Simulation summary

The (100) face of MgPb2SSe2 (Imm2) (8.1 Å thick layer) was studied in vdW-DF3-opt2, where its ionization potential equals 4.96 eV.

Within GAM, the (010) face of ordered Hg0.4Zn0.6Se0.8Te0.2 (Imm2) (4.2 Å thick layer) is found to have an electron affinity of 3.77 eV.

Mg2IrInO6 (R3) was studied in r2SCAN (remark: not the ground state), where its lattice constant a equals 5.218 Å and its lattice constant c equals 14.02 Å.

Ta_Zr (8-fold site) in Zr5Pb3Te (P6_3/mcm) (substituted fraction x = 1/20) was studied in r2SCAN+SOC (remark: doubtful: it includes the strain energy of another functional's geometry), where its substitution energy equals 1.64 eV.

A neutral Sr vacancy (site 2 of 2) in Sr2RhZn (R3m) (28-atom cell) was studied in MS-B86bl, where its density of states within about 0.4 eV of the Fermi level equals 0.581 states/eV per atom.

Within PBEsol, the (10-10) surface of Mg2Ir3Sb (P-3m1) (7.7 Å film) is found to have a surface energy of 1.77 J/m2.

A neutral Ti vacancy (8-fold site) in Ti5WMn4 (P4/mmm) (40-atom cell, from the pure elements) was studied in PBEsol, where its formation energy equals 4.49 eV.

Within PBEsol, Co5Cu3Al2 (Pm) is found to have a calculated band gap of 0.00 eV.

Within DD-r2SCANH, As_O (site 3 of 3) in hexagonal perovskite Ba5Ta4O15 (substituted fraction x = 1/15) (remark: doubtful) is found to have a net spin moment of the cell of 0.000 μB and a largest spin moment on one atom of 0.000 μB.

Within HSE06, Cu_Si in Co2HfSi2 (I4/mmm) (substituted fraction x = 1/10) (remark: doubtful: it includes the strain energy of another functional's geometry) is found to have a substitution energy of 2.59 eV.

The (110) face of perite (PbBiO2Cl) (20.4 Å thick layer) was studied in HSE06, where its calculated band gap equals 3.24 eV. Measurements on PbBiO2Cl (Cmcm) find an optical gap of 2.45 eV (at an unstated temperature, by diffuse reflectance, on a powder).

Within PBEsol, the (100) face of Pt2CuIn (I4/mmm) (6.0 Å thick layer) is found to have a density of states within about 0.2 eV of the Fermi level of 0.395 states/eV per atom.

Within PBEsol, ordered TiPtCuIn0.5Al0.5 (P-4m2) is found to have a density of states within about 0.4 eV of the Fermi level of 0.444 states/eV per atom.

ordered Hf0.5Ti1.5BiP (P3m1) was studied in mTASK, where its calculated band gap equals 0.00 eV.

Within PET-OMAD-S (machine-learned potential), monoclinic GeO2 (P21/c) is found to have a volume of 9.3 Å³/atom. Measurements on GeO2 (P42/mnm) find a volume of 9.26 Å³/atom (diffraction).

monoclinic copper germanium sulfide (Cc) was studied in r2SCAN, where its volume equals 18.3 Å³/atom.

Within PBEsol, neutral Va_V (14-fold site) in V6Ge2P (P31m) (27-atom simulation cell, with respect to the elemental phases) is found to have a formation energy of 1.52 eV.

Mn_Cu in Pt2CuAl (P4/mmm) (25% Mn substitution) was studied in WC, where its density of states within about 0.4 eV of the Fermi level equals 0.255 states/eV per atom, its spin polarisation near the Fermi level equals -19.70 %, its net spin moment of the cell equals 4.122 μB and its largest spin moment on one atom equals 3.522 μB.

Pd6Cu2Ge (C2/m) was studied in r2SCAN+D3(BJ)-ATM, where its density of states within about 0.4 eV of the Fermi level equals 0.511 states/eV per atom.

Within WC, Co substituting for Pd in SrPdAs (P63/mmc) (1 in 8) is found to have a spin polarisation near the Fermi level of -16.48 %, a net spin moment of the cell of 2.608 μB and a largest spin moment on one atom of 1.651 μB.

Within LDA, neutral Sb_In (3-fold site) in InAlNSb (P3m1) (periodic cell with 32 atoms) is found to have a density of states within about 0.4 eV of the Fermi level of 0.199 states/eV per atom.

The (110) surface of Fe2Ir3Zn (P4/mmm) (7.6 Å film) was studied in PBEsol, where its work function equals 5.10 eV.

K5CuBi2 (R-3m) was studied in PBEsol, where its bulk modulus equals 15 GPa.

WMo2Cr (F-43m) was studied in PBEsol (remark: doubtful), where its largest spin moment on one atom equals 0.234 μB.